CuAl2O4 (Fd-3m): calculated and measured properties

Volume
- calculated, SCAN: 9.36 Å³/atom
- calculated, vdW-DF3-opt2: 9.54 Å³/atom
- calculated, PBE: 9.72 Å³/atom
- calculated, r2SCAN: 9.42 Å³/atom
- calculated, HSE06: 9.42 Å³/atom
- calculated, revPBE+D3: 9.5 Å³/atom
- calculated, PET-OMat-S (machine-learned potential): 9.694 Å³/atom
- calculated, PBE+D3: 9.52 Å³/atom
- calculated, LDA: 9.12 Å³/atom
- calculated, BEEF-vdW: 9.8 Å³/atom
- calculated, SevenNet-0 (machine-learned potential): 9.711 Å³/atom
- calculated, PET-OMat (a learned potential that was trained on PBE), at its own relaxed structure and not DFT's: 9.69 Å³/atom
- calculated, PBE0: 9.42 Å³/atom
- calculated, HSEsol: 9.23 Å³/atom
- experiment: 9.40 Å³/atom (diffraction)
- experiment: 9.33 Å³/atom (diffraction)

Density
- calculated, PBE: 4.425 g/cm³
- calculated, r2SCAN: 4.57 g/cm³
- calculated, PBEsol: 4.564 g/cm³
- experiment: 4532 kg/m³, or 4.532 g/cm³ (293 K)
- experiment: 4.6 g/cm³ (spinel, X-ray density)
- experiment: 4.625 g/cm³ (spinel, X-ray density)
- experiment: 4.55 g/cm³ (spinel, X-ray density)

Formation energy
- calculated, MS2: -2.389 eV/atom
- calculated, SevenNet-0 (machine-learned potential): -2.319 eV/atom
- calculated, r2SCAN: -2.51 eV/atom
- calculated, PET-OMat (a learned potential that was trained on PBE), at its own relaxed structure and not DFT's: -2.256 eV/atom
- calculated, SOGGA: -2.281 eV/atom
- calculated, RPBE: -2.059 eV/atom
- calculated, rev-vdW-DF2: -2.428 eV/atom
- calculated, PBE: -2.231 eV/atom
- calculated, PBE0: -2.436 eV/atom
- calculated, PBEsol: -2.322 eV/atom
- calculated, optB88-vdW: -2.535 eV/atom
- calculated, LAK: -2.542 eV/atom
- calculated, r²SCANh: -2.568 eV/atom
- calculated, HSE06: -2.42 eV/atom
- experiment: -1823 kJ/mol, or -2.6984 eV/atom (formation enthalpy, 298 K)
- experiment: -1824 kJ/mol, or -2.701 eV/atom (formation enthalpy, powder, DSC of the reaction with CO)

Lattice constant a
- calculated, PBE+D3: 8.107 Å
- calculated, revPBE+D3: 8.104 Å
- calculated, SCAN: 8.062 Å
- calculated, rev-vdW-DF2: 8.125 Å
- calculated, PBEsol: 8.084 Å
- calculated, r2SCAN: 8.072 Å
- calculated, revPBE: 8.219 Å
- calculated, LAK: 8.128 Å
- calculated, vdW-DF3-opt2: 8.113 Å
- calculated, PBE0: 8.08 Å
- calculated, PBE: 8.166 Å
- calculated, LDA: 7.992 Å
- calculated, HSEsol: 8.025 Å
- calculated, HSE06: 8.081 Å
- experiment: 8.077 Å (300 K, joint neutron and X-ray powder diffraction refinement)
- experiment: 8.08 Å (powder X-ray diffraction at room temperature)